DFT results

Task: estimate the MS2 result for lucabindiite (KAs4O6Cl).
Answer: effective mass of electrons 0.38 mₑ

Q: What does PBEsol give for TiSi2C3 (I-4m2) (+3% (001) biaxial strain)?
A: The harmonic mean of the directional hole effective masses is 0.761 mₑ, the shear modulus (VRH average) is 88.94 GPa, the E_VRH is 228.2 GPa, the single-crystal elastic constant C11 is 352.7 GPa and the single-crystal elastic constant C12 is 49.55 GPa.

Q: What does PBEsol give for ScAuC (P6_3mc)?
A: The Debye temperature from elastic constants is 319.1 K.

Task: estimate the PBEsol result for niobium arsenide (NbAs) (P6_3/mmc).
Answer: average volume per atom 17.3 Å^3/atom
Measurements on NbAs (I41md) find a volume of 17.39 Å³/atom (diffraction).

Q: What does PBEsol give for ZrVC (R3m)?
A: The bulk modulus B0 is 167 GPa.

Task: estimate the PBEsol result for LiAu2Al (Fm-3m) (remark: without LO-TO splitting).
Answer: maximum zone-center phonon frequency (no LO-TO splitting) 381 cm-1

Task: estimate the optB88-vdW result for LaCu2 (P6/mmm) (P = 7.5 GPa).
Answer: average volume per atom 19.0 Å^3/atom
As measured, LaCu2 (P6/mmm) at ambient pressure has a volume of 20.76 Å³/atom (diffraction).

Task: estimate the PET-OMAD-S (machine-learned potential) result for InAlPAs (Pmm2) (-0.5% (001) biaxial strain).
Answer: average volume per atom 23.9 Å^3/atom

Q: What does PBEsol give for gallium nitride (GaN) (-2.25% (0001) biaxial strain)?
A: The single-crystal elastic constant C33 is 432.9 GPa, the single-crystal elastic constant C44 is 86.80 GPa, the E(ε) − E(0) is 17.54 meV/atom, the Poisson's ratio (Hill) is 0.288, the polycrystalline longitudinal elastic wave velocity vl is 7.567 km s⁻¹ and the transverse sound velocity vt of the polycrystalline aggregate is 4.130 km s⁻¹.
In the lab, GaN (P63mc) shows a Poisson's ratio of 0.23 (biaxial strain, survey of literature data, x-ray lattice strain). In the lab, unstrained GaN (P63mc) shows a longitudinal speed of sound of 7.8 km/s (from the single-crystal elastic constants) and a transverse speed of sound of 4.44 km/s (from the single-crystal elastic constants). In the lab, unstrained GaN (wurtzite, P63mc) shows a C33 of 398 GPa (single crystal, bulk) and a C44 of 100.1 GPa (0 K, through-thickness acoustic resonance).

Q: What does PBEsol give for CaCuP (P6_3/mmc)?
A: The average volume per atom is 17.8 Å^3/atom.

Task: estimate the HSE06@PBE result for normal spinel magnesium aluminate (uniaxial strain ∥ [001]: -1%).
Answer: calculated lowest direct band-gap energy E_dir 7.101 eV

Q: What does PBEsol+D3 give for Mg3STe2 (I-4m2)?
A: The heat of formation is -1.02 eV atom⁻¹.